DFT results

| compound | symmetry | functional | remark | melting point [K] | measured |
|---|---|---|---|---|---|
| TlBiS2 | R-3m | DFT-r2SCAN | - | 1002 | melting point 1013 K |
| NiAs-type NiBi | - | DFT-PBEsol | doubtful: the result may have an error that comes from the set-up or the analysis | 904.9 | melting point 655 °C (incongruent) |